First-principles data

ordered W0.5Mo0.5 (space group P2/m), +3% biaxial strain in the (001) plane by GGA-PBEsol → a-axis length 2.805 angstrom, b 4.578 angstrom, lattice parameter c 7.513 angstrom, ρ 14.45 g/cm3, mean NN distance 2.668 angstrom, distance from molybdenum to the closest atom in its first coordination shell 2.665 angstrom
NaCl-type scandium bismuthide by GGA-PBEsol → formation energy per atom -0.73 eV/atom
lead selenide, 2D slab, +1% biaxial strain in its plane by GGA-PBEsol (remark: without LO-TO splitting) → highest-frequency Γ mode without LO–TO splitting 176 cm⁻¹
BeZnSeTe (space group P3m1) by WC → volume per atom 22.7 Å^3/atom
stishovite (SiO2) (space group P42/mnm) by PBE+D3 → formation energy per atom -2.67 eV/atom; vs experiment: formation enthalpy = -874.4 kJ/mol (stishovite, 298 K)
LiFeHf2O6 (space group R3) by GGA-PBE → volume per atom 11.7 Å^3/atom
KYAg10 (space group P6/mmm), -1.6% uniaxial strain along [1-100] by PET-OMAD-S (machine-learned potential) → elastic strain energy 1.347 meV per atom, uniaxial normal stress (compression negative) -1.363 GPa
Co3In6Al3Ge (space group P63/mmc) by GGA-PBE → a-axis length 8.093 angstrom, lattice parameter c 8.250 angstrom
Ru2PS2Br (space group P21) by r²SCAN+SOC (remark: doubtful: it includes the strain energy of another functional's geometry) → formation energy per atom -0.48 eV/atom
TiYSc2O6 (space group R32) by GGA-PBE → a-axis length 5.574 angstrom, lattice parameter c 13.91 angstrom, ρ 4.293 g/cm3, mean NN distance 2.017 angstrom
ordered Mg0.5Cd0.5Ga2O4 (space group F-43m), -1% uniaxial strain along [110] by AM05 (remark: doubtful) → directional harmonic mean hole mass ⟨1/m_h*⟩⁻¹ 2.946 m_0
boron phosphide (space group R-3m) by PBE+D3(BJ) → electron effective mass m* 0.35 m_0; vs experiment: BP (zincblende, F-43m): electron mass = 0.67 m_e (300 K)
MnSnAs2O8 (space group C2/c) by PBE+U → magnetic moment per atom 0.25 μB/atom
ordered WS0.5Se1.5, 2D slab, +1% biaxial strain in its plane by SCAN → elastic strain energy 3.197 meV per atom, average in-plane stress σ_2D (+ tensile, − compressive) 1.676 N/m
InAl2N3 (space group Immm), on the lattice of GaAl2N3 by GW (G0W0@PBE) → calculated bandgap 4.38 eV
FeNi6Al (space group P4/mmm) by SevenNet-0 (machine-learned potential) → Hill shear modulus 57.62 GPa, Hill-averaged Young's modulus 156.7 GPa, second-order elastic constant C11 283.3 GPa, second-order elastic constant C12 107.8 GPa, second-order elastic constant C13 165.8 GPa, second-order elastic constant C33 231.1 GPa
Pb3SnI8 (space group P3m1) by LDA (VWN) → calculated E_g^dir 1.850 eV
AsSbSe2Te (space group P2/m) by HSE (remark: doubtful: the step to a band edge, which was taken from another method's bands, may not hold here) → calculated E_g^dir 0.415 eV
ZrTiO4 (space group Pmmn) by revTPSS → calculated E_g^dir 2.388 eV; vs experiment: ZrTiO4 (alloy, Pbcn): band gap = 3.65 eV (diffuse reflectance at room temperature)
indium monotelluride (space group P63/mmc) by PBE+D4+SOC → second-order elastic constant C44 9.52 GPa, ν_H 0.266
Al2B4N3P3 (space group Amm2) by HSE06@PBE → calculated E_g^dir 2.070 eV
Al4PAs2Sb (space group Pmm2) by GGA-PBE → electron effective mass m* 0.25 m_0
ordered Cd0.5Hg0.25Zn0.25Te (space group P3m1), P3m1 order with 30% unlike pairs by HSE06@PBE → calculated bandgap 0.90 eV
MgLaYO4 (space group I4mm) by B3LYP → calculated bandgap 4.63 eV